Simulation summary

formula & space group & theory & remark & theoretical band gap [eV] & experiment \\
\hline
radium lead chloride RaPb₃Cl₈ & Pm3̄m & r2SCAN+rVV10 & - & 3.66 & - \\
cesium copper hafnium telluride Cs₂Cu₂HfTe₄ & C222 & r2SCAN+rVV10 & - & 1.52 & - \\
CrMn₂Fe intermetallic & P4/mmm & r²SCAN & - & 0.00 & - \\
Ba₂ScPt₄Ga₃ intermetallic & P4̄m2 & r²SCAN & - & 0.00 & - \\
rubidium sodium rhodium bromide Rb₂NaRhBr₆ & P3̄m1 & HSE06 & - & 2.95 & - \\
Cs2FeBr4 & P-1 & HSE06 & - & 3.58 & - \\
hexagonal TlNiF3 & P63/mmc & HSE06 & - & 5.09 & - \\
Sc₂RuGa₂ intermetallic & C2/m & r²SCAN & - & 0.00 & - \\
C₅H₉NO₆S & P1̄ & HSE06 & - & 4.45 & - \\
BaGa4Te7 & Pmn21 & HSE06 & - & 1.62 & - \\
CrS₆F₂ & C2/m & HSE06 & - & 2.13 & - \\
C₁₈H₂₀N₂ & P2₁/c & HSE06 & - & 4.31 & - \\
Na₄Ca₂GeAs₄ & Cc & r2SCAN+rVV10 & - & 0.58 & - \\
C₃H₂N₆O₂ & P2₁2₁2₁ & HSE06 & - & 5.07 & - \\
C₁₄H₃₄CuN₄O₁₈S₂ & P1̄ & HSE06 & - & 3.80 & - \\
Zr₂WAl₃ intermetallic & R3̄m & r²SCAN & - & 0.00 & - \\
cesium lithium titanium chloride CsLiTiCl₆ & P312 & r2SCAN+rVV10 & - & 2.61 & - \\
barium indium nitride Ba₇In₃N₂ & Cmmm & r²SCAN & - & 0.00 & - \\
RbNa2AgBr4 & Cmcm & HSE06 & - & 4.16 & - \\
Ce₂CmO₆ & P3̄m1 & HSE06 & - & 0.57 & - \\
PmSmTb2N4 & P2/m & HSE06 & 4f levels left out & 0.69 & - \\
Cu₃Sn intermetallic & P6₃/mmc & r²SCAN & - & 0.00 & Cu3Sn (Cmcm): band gap 0 eV (metallic, no gap) \\
copper oxide Cu₂O₃ & Cmmm & r²SCAN & - & 0.00 & - \\
Cs₂TlVOF₅ & I4mm & HSE06 & - & 4.18 & - \\